| crystal | space group | case | lab value | method | remark | magnetic moment per atom [μ_B/atom] |
|---|---|---|---|---|---|---|
| SnNiRbO4 | Pnma | - | - | r2SCAN meta-GGA | - | 0.0 |
| Mn2Li3Si | Fd-3m | - | - | DFT (PBE) | - | 1.0 |
| L10 PtCo | P4/mmm | spins ferromagnetic | PtCo (P4/mmm): net moment 1.2 μB/atom | AM05 | - | 1.1 |
| Mo2NbVO10 | P4mm | +3.6% shear strain between [001] and [100] | - | DFT (PBE) | - | 0.0 |
| TiCr3O6 | R3 | - | - | r2SCAN meta-GGA | doubtful | 0.2 |
| stannite SnCoCu2S4 | - | - | - | SCAN | not the ground state | 0.4 |
| SrEuO2 | P4/mmm | - | - | DFT (PBE) | - | 1.7 |
| MnGaF5 | Cmcm | - | - | PBE+U | - | 0.0 |
| Na2SrV2O7 | I4/mmm | - | - | PBE+U | - | 0.0 |
| NiPtCoMn | Imma | - | - | WC | - | 1.2 |
| FeRhAsBi | P3m1 | - | - | DFT (PBE) | not the ground state | 0.5 |
| W2NiLi2O8 | P-1 | - | - | LDA+U | - | 0.2 |
| NiPdPtFe | Pmmm | +1% biaxial strain in the (001) plane | - | DFT (PBE) | - | 1.2 |
| TiNiSi-type CoMnGe | - | - | net moment 1.38 μB/atom | DFT (PBE) | - | 1.2 |
| NiCoFeCr | Pmm2 | - | Fe0.25Co0.25Ni0.25Cr0.25 (alloy, Fm-3m): saturation moment per atom 0.24 μB (5 K, SQUID magnetometry) | DFT (PBEsol) | - | 0.6 |
| FeHfNb2O8 | P2 | - | - | PBE+U | - | 0.3 |
| VWO4 | P2_1/c | spins ferromagnetic | - | DFT (PBE) | - | 0.4 |
| FeInSr2Si2 | Pnma | - | - | DFT (PBE) | - | 0.1 |
| NbMnP2 | P-3m1 | - | - | DFT (PBEsol) | - | 0.5 |
| VAgLi2O4 | Pmn2_1 | - | - | PBE+U | - | 0.0 |
| Pt4Fe3Mn | I4/mmm | on the lattice of MnFe3Ni4 | - | WC | - | 1.4 |
| CoIr | R-3m | - | - | rSCAN | - | 0.0 |
| NiSc5N6 | P-3m1 | - | - | DFT (PBEsol) | - | 0.1 |
| FeSe | Cmme | +1.5% biaxial strain in the (001) plane, other dimensions held | - | r2SCAN meta-GGA | - | 0.0 |
| VMoS4 | P-3m1 | -1% uniaxial strain along [1-100] | - | PBE+D3(BJ) | - | 0.1 |
| Eu3SrO4 | Pm-3m | - | - | LDA+U | - | 2.6 |
| Zn3Fe4V5O16 | P-4m2 | - | - | PBE+U | - | 1.0 |
| MoVSeTe3 | - | 2D slab, +2.4% biaxial strain in its plane | - | DFT (PBE) | - | 0.1 |
| RuHfPb2O6 | I4mm | - | - | r2SCAN meta-GGA | - | 0.2 |
| CoLi8Se6 | P6_3cm | - | - | DFT (PBE) | not the ground state; doubtful | 0.2 |
| Bi2Cr2Al2O9 | Pbam | - | - | PBE+U | - | 0.0 |
| CoNi3Al4 | Im-3m | -0.5% biaxial strain in the (001) plane | - | DFT (PBEsol) | - | 0.1 |